Within rVV10, VCl2I [Amm2] is found to have an average DOS within approximately ±0.4 eV of the Fermi level of 0.596 states/eV per atom, a spin polarisation of the electronic states near the Fermi level of 90.02 % and a largest local spin magnetic moment μ_spin of 1.825 Bohr magnetons. Within DFT-HSE06, MgYAg [#189] is found to have an average DOS within approximately ±0.4 eV of the Fermi level of 0.668 states/eV per atom. ThCr2Si2-type SrCo2Si2 was studied in DFT-PBEsol, where its average DOS within approximately ±0.4 eV of the Fermi level equals 0.548 states/eV per atom. MgZrNi [P-62m] was studied in DFT-r2SCAN, where its average DOS within approximately ±0.4 eV of the Fermi level equals 0.813 states/eV per atom. Within vdW-DF2, Zr6RuPt2Si6 [#71] is found to have an average DOS within approximately ±0.4 eV of the Fermi level of 0.607 states/eV per atom. Within DFT-r2SCAN, Sr4Cu3NiGe2Si2 [#42] is found to have an average DOS within approximately ±0.4 eV of the Fermi level of 0.546 states/eV per atom. CePd2Al3 [#191] was studied in DFT (LDA), where its average DOS within approximately ±0.4 eV of the Fermi level equals 1.695 states/eV per atom, its spin polarisation of the electronic states near the Fermi level equals 27.52 % and its largest local spin magnetic moment μ_spin equals 0.321 Bohr magnetons. Experiment gives CePd2Al3 (P6/mmm) an ordered moment of 0.47 μB (polycrystal, for Ce, neutron powder diffraction). Within DFT-r2SCAN, a zinc substitutional on copper (ZnCu) (next to 2 Ag and 10 Cu) in NiAg2Cu5 [#47] (1 out of 20) is found to have an average DOS within approximately ±0.4 eV of the Fermi level of 0.406 states/eV per atom. Within DFT-r2SCAN, CaMg5Sc4 [#123] is found to have an average DOS within approximately ±0.4 eV of the Fermi level of 0.955 states/eV per atom. C15 TaCr2 was studied in optB88-vdW, where its average DOS within approximately ±0.4 eV of the Fermi level equals 1.092 states/eV per atom. SnSi5C3Ge3 [#25] was studied in SG4, where its average DOS within approximately ±0.4 eV of the Fermi level equals 0.122 states/eV per atom. The neutral oxygen vacancy (VO) in Ni3CuO [#221] (40 atoms per supercell) was studied in DFT-PBEsol, where its average DOS within approximately ±0.4 eV of the Fermi level equals 1.138 states/eV per atom, its spin polarisation of the electronic states near the Fermi level equals -15.99 %, its total spin magnetic moment of the cell equals 3.066 Bohr magnetons and its largest local spin magnetic moment μ_spin equals 0.329 Bohr magnetons. Within DFT-r2SCAN, Hf2WTiC4 [R3m] is found to have an average DOS within approximately ±0.4 eV of the Fermi level of 0.231 states/eV per atom. Within HISS, a nickel substitutional on gold (NiAu) in PdAu2In [#123] (1 out of 16) is found to have an average DOS within approximately ±0.4 eV of the Fermi level of 0.313 states/eV per atom. Within DFT-HSE06, a phosphorus substitutional on copper (PCu) in Ba2CuO3 [#71] (x_P = 20%) (remark: doubtful: the average over energy may be far from the value at the Fermi level itself, and can even change the other way) is found to have an average DOS within approximately ±0.4 eV of the Fermi level of 0.094 states/eV per atom. Within DFT-r2SCAN, the neutral nitrogen vacancy (VN) in calcium subnitride [#166] (36 atoms per supercell) is found to have an average DOS within approximately ±0.4 eV of the Fermi level of 0.319 states/eV per atom. A neutral Se vacancy (site 3 of 3) in Sc6PtSe5 [C2/m] (36-atom cell) was studied in DFT-PBEsol, where its average DOS within approximately ±0.4 eV of the Fermi level equals 0.549 states/eV per atom. Within DFT-PBEsol, Fe5Ga [#12] is found to have an average DOS within approximately ±0.4 eV of the Fermi level of 0.884 states/eV per atom, a spin polarisation of the electronic states near the Fermi level of -14.70 % and a largest local spin magnetic moment μ_spin of 2.323 Bohr magnetons. The neutral oxygen vacancy (VO) (next to 1 Nb) in Sr2NbO4 [#139] (35 atoms per supercell) was studied in DFT-PBEsol, where its average DOS within approximately ±0.4 eV of the Fermi level equals 0.317 states/eV per atom. Within DFT-HSE06, a 2D form of Hf6Zr2Ti2Se19Cl is found to have an average DOS within approximately ±0.4 eV of the Fermi level of 0.226 states/eV per atom. The neutral aluminum vacancy (Vac_Al) (14-fold site) in VNi2Al3 [#123] (24 atoms per supercell) was studied in DFT-r2SCAN, where its average DOS within approximately ±0.4 eV of the Fermi level equals 0.546 states/eV per atom. A neutral Ir-on-Nb antisite in NbFeIrAl [F-43m] (32-atom cell) was studied in DFT-PBEsol, where its average DOS within approximately ±0.4 eV of the Fermi level equals 0.555 states/eV per atom, its spin polarisation of the electronic states near the Fermi level equals 44.02 %, its total spin magnetic moment of the cell equals 7.847 Bohr magnetons and its largest local spin magnetic moment μ_spin equals 1.656 Bohr magnetons. WMo14Al [#123] was studied in HISS, where its average DOS within approximately ±0.4 eV of the Fermi level equals 0.421 states/eV per atom. Within DFT-PBEsol, a neutral Nb-on-Cr antisite in CrNbCN [R3m] (28-atom cell) is found to have an average DOS within approximately ±0.4 eV of the Fermi level of 0.390 states/eV per atom, a spin polarisation of the electronic states near the Fermi level of 3.88 %, a total spin magnetic moment of the cell of 8.944 Bohr magnetons and a largest local spin magnetic moment μ_spin of 1.515 Bohr magnetons. Within r2SCAN+SOC, Ga substituting for Cu in Cu3AsS4 [P-43m] (1 in 12) is found to have an average DOS within approximately ±0.4 eV of the Fermi level of 0.343 states/eV per atom. Mo3Re2S10 [#8] was studied in r2SCAN-L (remark: doubtful: the average over energy may be far from the value at the Fermi level itself, and can even change the other way), where its average DOS within approximately ±0.4 eV of the Fermi level equals 0.377 states/eV per atom. A titanium substitutional on calcium (TiCa) (next to 6 As and 6 Cu) in Ca3Cu2Ni2As4 [#164] (1 out of 9) was studied in HSE12s, where its average DOS within approximately ±0.4 eV of the Fermi level equals 0.279 states/eV per atom, its spin polarisation of the electronic states near the Fermi level equals 1.99 %, its total spin magnetic moment of the cell equals 8.516 Bohr magnetons and its largest local spin magnetic moment μ_spin equals 1.641 Bohr magnetons. Within DFT-r2SCAN, a gallium substitutional on aluminum (GaAl) in AuAl [#63] (1 out of 12) is found to have an average DOS within approximately ±0.4 eV of the Fermi level of 0.240 states/eV per atom. PdNi7Ge2Si6 [Pm] was studied in vdW-DF2, where its average DOS within approximately ±0.4 eV of the Fermi level equals 0.300 states/eV per atom. Neutral interstitial titanium (Ti_i) in Nb3TiC2Ge2 [#156] (32 atoms per supercell) was studied in DFT-HSE06, where its average DOS within approximately ±0.4 eV of the Fermi level equals 0.341 states/eV per atom. Within DFT-PBEsol, a neutral Au vacancy (site 3 of 7) in Au14CuGe [Amm2] (32-atom cell) is found to have an average DOS within approximately ±0.4 eV of the Fermi level of 0.317 states/eV per atom. Within AM05, a cadmium substitutional on calcium (CdCa) in Sr3Ca2Al5Sn [#187] (x_Cd = 16.7%) is found to have an average DOS within approximately ±0.4 eV of the Fermi level of 0.453 states/eV per atom.